First-principles data

Formula, Symmetry, Functional, Remark, Result, experiment
Br₂O₂Pb, "C2/m, No. 12", r2SCAN+rVV10, -, hole density of states mass 9.0 m_e; effective density of valence states at 300 K 6.7e+20 per cm³; distance to the next valence band of its spin 0.00 eV, -
MoO₃Sr, "C2/m, No. 12", r2SCAN+U, -, distance to the next valence band of its spin 0.00 eV, -
Cl₂Cu₂O₅Te₂, "P4̄, No. 81", r2SCAN meta-GGA, -, gap slope with pressure -2.5 meV/GPa; calculated gap slope with log volume 0.06 eV; calculated least direct gap slope with log volume -0.27 eV; log moment slope with log volume 0.13; hydrostatic bulk modulus 25.5 GPa, -
CaGe₂LaNi₄, "P6̄m2, No. 187", r2SCAN meta-GGA, -, permittivity at 633 nm (ε1) -1.6; permittivity at 633 nm (ε2) 10, -
Al₂CuRh, "P4/mmm, No. 123", r2SCAN meta-GGA, -, "electrons per atom (filled shells, Rh 4d) 8.6; band centre from the Fermi level (filled shells, Rh 4d) -3.32 eV; electrons per atom (filled shells, Cu 3d) 9.7; band centre from the Fermi level (filled shells, Cu 3d) -3.99 eV; electrons per atom (filled shells, Al 3p) 2.3; band centre from the Fermi level (filled shells, Al 3p) -4.52 eV", -
F₆NaRb₂Zn, "Fm3̄m, No. 225", r2SCAN meta-GGA, -, mean Bader basin volume (Rb) 23.3 Å³; mean Bader basin volume (Na) 7.7 Å³; mean Bader basin volume (Zn) 7.3 Å³; mean Bader basin volume (F) 14.5 Å³, -
Ba(OH)Br·2H₂O, "P4/nmm, No. 129", r2SCAN+rVV10, -, mean Bader charge (Ba) 1.62 e; mean Bader charge (O) -1.31 e; mean Bader charge (H) 0.62 e; mean Bader charge (Br) -0.78 e, -
MgMnPd₁₄, "P4/mmm, No. 123", r2SCAN meta-GGA, -, magnetisation 0.37 T; spin polarisation at Fermi level -30 %, -
NSnV₃, "Cmcm, No. 63", r2SCAN meta-GGA, -, formation energy -0.60 eV per atom, -
Co₂RhSi₂, "P4/mbm, No. 127", r2SCAN meta-GGA, -, interband ε2 (3 eV) 10; interband ε2 (5 eV) 8.9, -
Ni₂RuV, "I4̄m2, No. 119", r2SCAN meta-GGA, -, interband ε2 (0.5 eV) 101; interband ε2 (0.75 eV) 55; interband ε2 (1 eV) 45; interband ε2 (1.25 eV) 44; interband ε2 (1.5 eV) 43; interband ε2 (2 eV) 45, -
Ga₂LaPt₂Zn, "P3̄m1, No. 164", r2SCAN meta-GGA, -, field gradient Vzz (La) -7.16 ×10²¹ V/m²; field gradient's asymmetry (La) 0.00; quadrupole coupling size (La) 35.7 MHz; highest NQR line (La) 7.64 MHz; field gradient Vzz (Zn) 1.49 ×10²¹ V/m²; field gradient's asymmetry (Zn) 0.00, -
Al₂Co₃Zr, "P4/mmm, No. 123", r2SCAN meta-GGA, -, field gradient Vzz (Zr) 7.05 ×10²¹ V/m²; field gradient's asymmetry (Zr) 0.39; quadrupole coupling size (Zr) 30.0 MHz; highest NQR line (Zr) 8.74 MHz; field gradient Vzz (Al) -0.54 ×10²¹ V/m²; field gradient's asymmetry (Al) 0.22, -
Bi₈La₁₀O₂₇, "P1, No. 1", r2SCAN meta-GGA, -, formation energy -2.66 eV per atom, -
ClLa₃N₂, "P6₃/mmc, No. 194", r2SCAN meta-GGA, -, interband ε2 (3 eV) 2.0; interband ε2 (5 eV) 6.3, -
SrCa2Si6, C2/m, r2SCAN meta-GGA, -, resistivity times mean free path along worst axis 60.9 ×10⁻¹⁶ Ω m², -
NpO₆PmSc, "P3̄1c, No. 163", HSE06 hybrid DFT, 4f levels left out, calculated least direct gap 3.93 eV, -
DyZn₃, "Pnma, No. 62", r2SCAN meta-GGA, -, absorption of a small sphere in water (400 to 700 nm) 14 μm²/μm³; absorption of a small sphere in water (700 to 1350 nm) 4.8 μm²/μm³, -
In2CrF4, I4/mmm, r2SCAN+U, -, "electrons per atom (filled shells, F 2p) 5.6; band centre from the Fermi level (filled shells, F 2p) -7.13 eV", -
ScFe6Ge4, R-3m, r2SCAN meta-GGA, -, elastic constant (C11) 269 GPa; elastic constant (C12) 81.8 GPa; elastic constant (C13) 63.8 GPa; elastic constant (C33) 305 GPa; elastic constant (C44) 42.3 GPa; elastic constant (C14) -8.9 GPa, -
antiperovskite Pr3InN, Pm-3m, r2SCAN+rVV10, -, "electrons per atom (filled shells, Pr 5d) 1.9; band centre from the Fermi level (filled shells, Pr 5d) -1.84 eV; electrons per atom (filled shells, In 5s) 1.2; band centre from the Fermi level (filled shells, In 5s) -5.33 eV; electrons per atom (filled shells, In 5p) 2.4; band centre from the Fermi level (filled shells, In 5p) -1.32 eV", -
PtSe₅V, "Cmcm, No. 63", r2SCAN+rVV10, -, interband ε2 (3 eV) 15; interband ε2 (5 eV) 5.4, -
B₆La₅Mn₂, "R3̄m, No. 166", r2SCAN meta-GGA, -, formation energy -0.37 eV per atom, -
Ag₄Au₃Zn, "Immm, No. 71", r2SCAN meta-GGA, -, interband ε2 (0.5 eV) 66; interband ε2 (0.75 eV) 28; interband ε2 (1 eV) 11; interband ε2 (1.25 eV) 6.2; interband ε2 (1.5 eV) 3.6; interband ε2 (2 eV) 1.8, -
MgO₆TaV, "P4₂nm, No. 102", r2SCAN meta-GGA, -, hole mass (in the ab plane) 1.9 m_e; hole mass (along c) 3.0 m_e, -
ZnScInS3, Cmcm, r2SCAN meta-GGA, -, electron density of states mass 3.3 m_e; effective density of conduction states at 300 K 1.5e+20 per cm³; distance to the next conduction band 0.00 eV; hole mass 0.65 m_e; hole density of states mass 0.74 m_e; effective density of valence states at 300 K 1.6e+19 per cm³, -
BiGaIr₂S₆, "P2₁/m, No. 11", r2SCAN meta-GGA, -, "electrons per atom (filled shells, Bi 6s) 1.9; band centre from the valence band top (filled shells, Bi 6s) -10.85 eV; electrons per atom (filled shells, Bi 6p) 2.2; electrons per atom (filled shells, Ga 4s) 1.0; band centre from the valence band top (filled shells, Ga 4s) -7.72 eV; electrons per atom (filled shells, Ga 4p) 1.6", -
P2O3, P21/c, r2SCAN+rVV10, -, volume 14.7 Å³ per atom, P2O3 (P21/m): volume = 16.60 Å³/atom (diffraction)
C₁₄H₂₀MnN₂O₁₀, "P1̄, No. 2", HSE06 hybrid DFT, -, calculated least direct gap 3.91 eV, -
AlAu₂CaSi, "I4̄m2, No. 119", r2SCAN meta-GGA, -, elastic constant (C11) 130 GPa; elastic constant (C12) 51.8 GPa; elastic constant (C13) 86.9 GPa; elastic constant (C33) 134 GPa; elastic constant (C44) 31.7 GPa; elastic constant (C66) 26.0 GPa, -
Br₄KTl₂, "P2/m, No. 10", r2SCAN+rVV10 shifted to the HSE06 gap, -, refractive index at 589 nm (at 30° from c) 2.12; refractive index at 589 nm (at 47° from a) 2.16; refractive index at 589 nm (along b) 2.31, -
GaRu₃Y₂, "R3̄m, No. 166", r2SCAN meta-GGA, -, colour CIELAB (L*) 81; colour CIELAB (a*) 0.00; colour CIELAB (b*) 4; colour CIELAB (C*) 4, -